Q: What does HSE06 give for a sheet of beta-InSe (P63/mmc) (3 layers)?
A: The electron affinity is 4.34 eV.
As measured, InSe (layered, R3m) has an electron affinity of 4.45 eV (few layers).